L12 NiAu3 (Pm-3m)
functional: GGA-PBEsol
lattice parameter a: 3.948 Å
calculated density: 17.52 g/cm³
mean nearest-neighbour distance: 2.792 Å
shortest interatomic distance: 2.792 Å

rhombohedral ScInAl2O6 (R3), neutral In vacancy, 40 atoms/cell
functional: GGA-PBE
total spin moment per cell: 2.999 μB
largest local spin magnetic moment μ_spin: 0.412 μB

Ir4Cd (R-3m), (10-11) surface, 4.7 Å film
functional: GGA-PBEsol
vacuum work function: 5.10 eV

trigonal WSeTe (P-3m1), neutral Se vacancy, 24 atoms/cell
functional: HSE06@PBE
theoretical largest spacing between adjacent energy levels near the Fermi level: 0.889 eV
theoretical energy of the lowest unoccupied state relative to the highest occupied state: 0.889 eV

hexagonal HfAuGa (P-6m2), (11-20) face, 4.5 Å slab
functional: MACE-MPA-0 (machine-learned potential)
E_surf: 1.25 J m-2

tetragonal Ti2WMoAl12 (I4/mmm), neutral Ti vacancy, 32-atom supercell, elemental reference states
functional: revTPSS
remark: doubtful: it includes the strain energy of another functional's geometry
formation energy: 3.03 eV

rhombohedral Pt3Pd2 (R-3m), (10-11) face, 7.1 Å slab
functional: EAM (force field)
E_surf: 2.19 J m-2

rhombohedral InGaAl2O6 (R3)
functional: GGA-PBEsol
lattice parameter a: 5.008 Å
lattice parameter c: 13.56 Å

Mo2CoS4 (C2/m), (100) surface, 11.3 Å film
functional: GGA-PBE
vacuum work function: 3.85 eV

α-Ga2O3 (R-3c)
functional: r²SCAN
volume per atom: 9.6 Å³/atom
expt.: Ga2O3 (C2/m): volume = 10.44 Å³/atom (273 K, diffraction)

rhombohedral Cd5SSe4 (R3m), (11-20) face, 8.7 Å slab
functional: RPBE
theoretical band gap: 1.67 eV

monoclinic Ge5SnN8 (Pm), neutral N vacancy (site 4 of 8), 28-atom supercell, elemental reference states
functional: DFT-LDA
remark: doubtful: it includes the strain energy of another functional's geometry
formation energy: 2.77 eV

cubic AgCuNiAl (F-43m), neutral Cu vacancy, 32-atom supercell, elemental reference states
functional: GGA-PBE
formation energy: 0.52 eV

rhombohedral CdZnSeTe (R3m), (11-20) face, 4.3 Å slab
functional: r²SCAN
E_surf: 0.28 J m-2

NiSi (Pmmn), (010) surface, 6.5 Å film
functional: GGA-PBEsol
mean density of states in a window of roughly ±0.2 eV centred on EF: 0.369 states/eV per atom

zinc blende ZnS (F-43m), (110) face, 9.6 Å slab
functional: HSE06@PBE
E_vac − E_VBM: 6.90 eV
expt.: ionisation energy = 7.5 eV ((110) face, photoemission)

hexagonal Li3Ag (P6_3/mmc)
functional: DFT-LDA
mean density of states in a window of roughly ±0.4 eV centred on EF: 0.355 states/eV per atom

sinoite (disilicon dinitride oxide), (010) face, 11.1 Å slab
functional: HSE
E_vac − E_VBM: 7.53 eV

tetragonal strontium iron arsenide (SrFe2As2) (I4/mmm), (101) face, 3.7 Å slab
functional: r²SCAN
remark: doubtful
electron affinity χ: 4.23 eV

lithium-intercalated graphite (LiC6), (10-10) face, 3.7 Å slab
functional: PBE+D3(BJ)
vacuum work function: 6.30 eV

ZnO, (110) film, about 9 Å thick, with Ni for the outermost Zn
functional: DFT-LDA
mean density of states in a window of roughly ±0.2 eV centred on EF: 0.405 states/eV per atom
spin polarization P close to the Fermi level: -93.14 %
largest local spin magnetic moment μ_spin: 1.441 μB

tetragonal Hf2TiN3 (I4/mmm)
functional: GGA-PBE
lattice parameter a: 3.153 Å
lattice parameter c: 13.42 Å

monoclinic AlB3N2P2 (Cm), (010) face, 7.6 Å slab
functional: PBE+D3
electron affinity χ: 4.12 eV

tetragonal Cd2TeSe (P-4m2), neutral Te vacancy, 32 atoms/cell
functional: HSE06@PBE
theoretical largest spacing between adjacent energy levels near the Fermi level: 1.566 eV
theoretical energy of the lowest unoccupied state relative to the highest occupied state: 1.566 eV